Computed values

Ca2TiCoO6 in P4/mmm was studied in PET-OMat-S (machine-learned potential), where its elastic constant C44 equals 91.00 GPa, its Poisson's ratio (Hill average) equals 0.260, its longitudinal speed of sound in a polycrystal equals 7.963 km/s, its transverse speed of sound in a polycrystal equals 4.535 km/s and its elastic Debye temperature equals 673.6 K.
Within PET-OMat-S (machine-learned potential), tetragonal Co3Mn3Si2 in P-4m2 is found to have an elastic constant C44 of 111.2 GPa.
Sn3Ge3N8 in P-6 was studied in PET-OMAD-S+D3(BJ) (machine-learned potential), where its elastic constant C44 equals 51.25 GPa.
rhombohedral In2PAs in R3m was studied in GFN1-xTB (tight binding), where its elastic constant C44 equals 16.94 GPa, its Poisson's ratio (Hill average) equals 0.353, its Vickers hardness (empirical estimate) equals 2.950 GPa, its longitudinal speed of sound in a polycrystal equals 4.105 km/s, its transverse speed of sound in a polycrystal equals 1.954 km/s and its elastic Debye temperature equals 217.5 K.
Within PET-OMat-S (machine-learned potential), trigonal Al2GaYN4 in P3m1 (remark: doubtful: the cell is unstable against strain in DFT) is found to have an elastic constant C44 of 53.84 GPa, a Poisson's ratio (Hill average) of 0.280, a longitudinal speed of sound in a polycrystal of 7.510 km/s, a transverse speed of sound in a polycrystal of 4.152 km/s and an elastic Debye temperature of 590.2 K.
In the lab, Ag (Fm-3m) shows a C44 of 44 GPa (fcc, single crystal), a Poisson's ratio of 0.367 (fcc), a longitudinal speed of sound of 3.7 km/s (isotropic material), a transverse speed of sound of 1610 m/s, or 1.61 km/s (298 K) and a Debye temperature of 225 K (compiled low-temperature limit). 3C-Ag was studied in r²SCAN, where its elastic constant C44 equals 45.45 GPa, its Poisson's ratio (Hill average) equals 0.370, its longitudinal speed of sound in a polycrystal equals 3.728 km/s, its transverse speed of sound in a polycrystal equals 1.695 km/s and its elastic Debye temperature equals 220.0 K.
tetragonal CuCdCl4 in I-4 was studied in MACE-MPA-0 (machine-learned potential), where its elastic constant C44 equals 4.57 GPa.
trigonal NbTaHfC3 in P3m1 was studied in MACE-MPA-0 (machine-learned potential), where its elastic constant C44 equals 229.1 GPa, its Poisson's ratio (Hill average) equals 0.240, its longitudinal speed of sound in a polycrystal equals 7.242 km/s, its transverse speed of sound in a polycrystal equals 4.238 km/s and its elastic Debye temperature equals 617.4 K.
hexagonal Mo3MnLi2O8 in P63mc was studied in MACE-MPA-0 (machine-learned potential) (remark: doubtful: it relaxed to a cell whose proportions differ from the given one's by over 8%), where its elastic constant C44 equals 16.04 GPa, its Poisson's ratio (Hill average) equals 0.368, its longitudinal speed of sound in a polycrystal equals 5.403 km/s, its transverse speed of sound in a polycrystal equals 2.466 km/s and its elastic Debye temperature equals 356.6 K.
When Cu (Fm-3m) is measured, the C44 is 75.4 GPa (single crystal, 298 K, adiabatic). Within GGA-PBE, fcc Cu is found to have an elastic constant C44 of 77.41 GPa.
tetragonal CrWO6 in P4/mmm was studied in PET-OMat-S (machine-learned potential), where its elastic constant C44 equals 57.49 GPa.
Within SevenNet-l3i5 (machine-learned potential), rhombohedral Ga3In2Sb5 in R3m is found to have an elastic constant C44 of 12.96 GPa.